{"compound": "Co3ErB2", "space_group": "P6/mmm", "experimental value": "saturation moment per atom = 1.483 μB (magnetization at 4.2 K up to 7 T)", "method": "r2SCAN", "remark": "4f moments left out", "magnetization M [μ_B/atom]": 0.05}
{"compound": "PbCu4Pt8", "space_group": "I4/mmm", "system": "(100) face", "method": "r2SCAN", "surface energy γ [J m⁻²]": 1.30}
{"compound": "Mo3C2", "space_group": "R-3c", "method": "r2SCAN", "cell volume per atom [Å3/atom]": 11.7}
{"compound": "Al4Ge3Sb4SiO24", "space_group": "Cmm2", "method": "HSE06", "calculated bandgap energy [eV]": 4.06}
{"compound": "GaNi6Te2", "space_group": "Cmmm", "method": "r2SCAN", "cell volume per atom [Å3/atom]": 14.3}
{"compound": "Sr2TeBr2", "space_group": "P-3m1", "method": "r²SCAN+rVV10", "ρ_calc [g cm⁻³]": 4.39, "energy relative to competing phases [meV atom⁻¹]": 29, "cohesion energy [eV/atom]": 4.10}
{"compound": "MgCa2N2", "space_group": "Cmc21", "system": "(130) face", "method": "r2SCAN", "surface energy γ [J m⁻²]": 1.08}
{"compound": "LaSI", "space_group": "Pbca", "method": "an estimate of Ce³⁺'s light (PBEsol ΔSCF and a learned potential's force constants)", "predicted Stokes shift ΔS of the Ce³⁺ activator [eV]": 0.21, "predicted full width at half maximum of each of the two Ce³⁺ emission sub-bands at 300 K [meV]": 177}